DFT results

Within r2SCAN+rVV10, Mg/Ta co-doped rocksalt AlN with 8.33% Mg and 4.17% Ta on the cation sites (fully relaxed Al42Mg4Ta2N48 supercell, one special quasi-random structure) (remark: not checked against measurements) is found to have a unit-cell edge length a of 4.082 Å. Within HSE06, Ca and Ti co-doped wurtzite AlN (8.33% and 8.33% of cation sites, respectively) (fully relaxed Al40Ca4Ti4N48 supercell, one special quasi-random structure) (remark: not checked against measurements) is found to have a unit-cell edge length a of 3.181 Å and a unit-cell edge c of 5.016 Å. Within r2SCAN+rVV10, AlN in the flat-layer P6_3/mmc-type hexagonal structure (planarity imposed), 41.7% of cation sites occupied by Sc (pinned to the wurtzite polymorph's (0001) surface mesh, biaxial in-plane strain of -2%, cation disorder from a single Al28Sc20N48 SQS) (remark: not checked against measurements) is found to have a unit-cell edge length a of 3.242 Å and a unit-cell edge c of 4.580 Å. layered hexagonal (held flat) GaN with Mg on 4.17% of the cation sites and Ti on 4.17% of the cation sites (stress-free, one quasi-random Ga44Mg2Ti2N48 cell) was studied in r²SCAN (remark: not checked against measurements), where its unit-cell edge length a equals 3.319 Å and its unit-cell edge c equals 4.701 Å. Within LDA, beryllium-doped wurtzite ZnO (16.7% of cation sites) (fully relaxed Zn40Be8O48 supercell, one special quasi-random structure) (remark: not checked against measurements) is found to have a unit-cell edge length a of 3.097 Å and a unit-cell edge c of 5.011 Å. w-Zn0.67Mg0.33O with 4.17% Y and 2.08% compensating vacancies on the cation sublattice (fully relaxed Zn29Mg16Y2O48 supercell, one special quasi-random structure) was studied in PBEsol (remark: not checked against measurements), where its unit-cell edge length a equals 3.289 Å and its unit-cell edge c equals 5.106 Å. Within r2SCAN+rVV10, AlN in the flat-layer P6_3/mmc-type hexagonal structure (planarity imposed), 50% of cation sites occupied by Er (fully relaxed Al24Er24N48 supercell, one special quasi-random structure) (remark: not checked against measurements) is found to have a unit-cell edge length a of 3.618 Å and a unit-cell edge c of 4.650 Å. Within r²SCAN, CsCl-type PdBe (remark: the lattice has imaginary phonons at 295 K in one or more functionals) is found to have a lattice parameter along the a axis of 2.813 Å. Measurements on PdBe (Pm-3m) find a = 2.819 Å (cubic). Within PBEsol, HfO2:In (Pca2₁, 6.25% cation-site substitution, 1.56% of O sites vacant for charge balance) ((111) film, 0% biaxial strain, one Hf30In2O63 SQS) (remark: not checked against measurements) is found to have a unit-cell edge length a of 5.238 Å, a b-axis lattice parameter of 5.028 Å and a unit-cell edge c of 5.058 Å. Within r²SCAN, SrPtGe [P213] is found to have a lattice parameter along the a axis of 6.627 Å. In experiments on it, a = 6.602 Å. Within PBEsol, LaNi [Cmcm, No. 63] (a < c < b) is found to have a lattice parameter along the a axis of 3.787 Å, a unit-cell parameter b of 10.692 Å and a unit-cell edge length c of 4.284 Å. As measured, it has a = 3.907, b = 10.81, c = 4.396 Å (on the paper's own axes). layered hexagonal GaN co-doped with 8.33 cat% Sr and 8.33 cat% Zr, held flat (fully relaxed Ga40Sr4Zr4N48 supercell, one special quasi-random structure) was studied in r²SCAN (remark: not checked against measurements), where its unit-cell edge length a equals 3.419 Å and its unit-cell edge c equals 4.799 Å. Within PBEsol, layered hexagonal ZnO, held flat (epitaxially strained to the (0001) plane of the wurtzite phase at -2% biaxial strain) (remark: not checked against measurements) is found to have a unit-cell edge length a of 3.165 Å and a unit-cell edge c of 5.078 Å. polar orthorhombic (Pca21) Hf0.25Zr0.75O2 with Ce on 3.12% of the cation sites (fully relaxed Zr24Hf7CeO64 supercell, one special quasi-random structure) was studied in r²SCAN, where its unit-cell edge length a equals 5.287 Å, its b-axis lattice parameter equals 5.076 Å and its unit-cell edge c equals 5.102 Å. Within r2SCAN+rVV10, w-Al0.67Sc0.33N with 18.8% Si and 6.25% compensating vacancies on the cation sublattice (fully relaxed Al20Sc16Si9N48 supercell, one special quasi-random structure) (remark: not checked against measurements) is found to have a unit-cell edge length a of 3.262 Å and a unit-cell edge c of 4.877 Å. Within PBEsol, GaN in the flat-layer P6_3/mmc-type hexagonal structure (planarity imposed), 41.7% of cation sites occupied by Y (fully relaxed Ga28Y20N48 supercell, one special quasi-random structure) (remark: not checked against measurements) is found to have a unit-cell edge length a of 3.620 Å and a unit-cell edge c of 4.763 Å. Within r²SCAN, rock salt Ga0.75Sc0.25N with Al on 33.3% of the cation sites (stress-free, one quasi-random Ga20Al16Sc12N48 cell) is found to have a unit-cell edge length a of 4.245 Å. ordered Mg0.5Zn0.5Ag [Fm-3m, No. 225] was studied in RPBE, where its lattice parameter along the a axis equals 6.589 Å. Experiment gives it a = 6.452 Å (diffraction). anti-NiAs-type NbN was studied in r²SCAN, where its lattice parameter along the a axis equals 2.970 Å and its unit-cell edge length c equals 5.580 Å. In the lab, it shows a = 2.967, c = 5.547 Å (δ', anti-NiAs type). Within LDA, perovskite-phase SrTiO3 with 2 lanthanum substituted for strontium and 1 strontium vacancy for every 4 formula units (lowest arrangement found, stress-free, space group Amm2, pseudocubic axes a ≤ b ≤ c) (remark: not checked against measurements) is found to have a unit-cell edge length a of 3.806 Å, a unit cell parameter b of 3.847 Å, a cell parameter along the c axis of 3.852 Å, a volume per f.u. of 56.40 Å³ and a mean interoctahedral B–X–B bond angle of 165.2 deg. wurtzite Al0.75Sc0.25N with Hf on 8.33% of the cation sites and C on 8.33% of the anion sites (stress-free, one quasi-random Al32Sc12Hf4C4N44 cell) was studied in PBEsol (remark: not checked against measurements), where its unit-cell edge length a equals 3.299 Å and its unit-cell edge c equals 4.929 Å. wurtzite AlN with Ca on 8.33% of the cation sites and Hf on 8.33% of the cation sites ((0001) film at 0% biaxial strain, one quasi-random Al40Ca4Hf4N48 cell) was studied in r²SCAN (remark: not checked against measurements), where its unit-cell edge length a equals 3.207 Å and its unit-cell edge c equals 5.052 Å. Within RPBE, antifluorite Rh2As is found to have a lattice parameter along the a axis of 5.7729 Å. Experimentally, it has a = 5.678 Å (α, anti-CaF2 type (C1)). Hf0.75Zr0.25O2:La (Pca2₁, 12.5% cation-site substitution, 3.12% of O sites vacant for charge balance) (fully relaxed Hf21Zr7La4O62 supercell, one special quasi-random structure) was studied in LDA (remark: not checked against measurements), where its unit-cell edge length a equals 5.223 Å, its b-axis lattice parameter equals 5.058 Å and its unit-cell edge c equals 5.101 Å.